CdI2-type SiS₂
functional: r²SCAN+rVV10
ΔE_f: -0.66 eV atom⁻¹
observed: SiS2 (Ibam): formation enthalpy = -250 kJ/mol (298 K, thermochemical tables)

KGeSb in R3m
functional: r²SCAN+rVV10
ΔE_f: -0.34 eV atom⁻¹

MnPdPt2O6 in P1
functional: r²SCAN+U
ΔE_f: -0.88 eV atom⁻¹

Sn₂Ge₂SeS₃ in Pm
functional: rev-vdW-DF2
ΔE_f: -0.41 eV atom⁻¹

LiTa3O8 in C2/c
functional: HSE06
ΔE_f: -2.89 eV atom⁻¹

La3Cu3Bi4 in I-43d
functional: r²SCAN
ΔE_f: -0.77 eV atom⁻¹

ZnHf₂Zr₃Ta₂O₁₆ in P1
functional: r²SCAN
ΔE_f: -3.36 eV atom⁻¹

Li₃MgSbO₅ in P1̄
functional: r²SCAN
ΔE_f: -2.23 eV atom⁻¹

Li5Sn2Bi in P4/mmm
functional: r²SCAN+rVV10
ΔE_f: -0.44 eV atom⁻¹

Rb2BaPdV2O8 in P-1
functional: r²SCAN+rVV10
ΔE_f: -2.44 eV atom⁻¹

Nb5AlSn2 in I4/mcm
functional: r²SCAN+rVV10
ΔE_f: -0.31 eV atom⁻¹

Ca₄NdO₅ in I4/m
functional: r²SCAN
ΔE_f: -3.11 eV atom⁻¹

GeICl in Pnma
functional: rev-vdW-DF2
ΔE_f: -0.63 eV atom⁻¹

In₂Ga₂SnTe₄ in C2
functional: r²SCAN+rVV10
ΔE_f: -0.34 eV atom⁻¹

NaPb₂LaSnSe₅ in R3m
functional: r²SCAN
ΔE_f: -1.15 eV atom⁻¹

BeP₂N₄ in I4̄2d
functional: r²SCAN
ΔE_f: -0.72 eV atom⁻¹

Rb₂MgI₄ in P2₁/m
functional: r²SCAN
ΔE_f: -1.52 eV atom⁻¹

YCl2 in P63/mmc
functional: PBEsol
ΔE_f: -2.09 eV atom⁻¹

MgAl₂SiF₁₂ in R3̄
functional: r²SCAN
ΔE_f: -3.65 eV atom⁻¹

ScCdSbTe in P6₃mc
functional: r²SCAN
ΔE_f: -0.80 eV atom⁻¹

Zn3InAsSe3 in Pmm2
functional: HSE06
ΔE_f: -0.71 eV atom⁻¹

LiBaN in Pca2₁
functional: r²SCAN+rVV10
ΔE_f: -0.56 eV atom⁻¹

Sc₃SiO in Pm3̄m
functional: PBEsol
ΔE_f: -1.58 eV atom⁻¹

Ba3P in P-31m
functional: r²SCAN+rVV10
ΔE_f: -0.73 eV atom⁻¹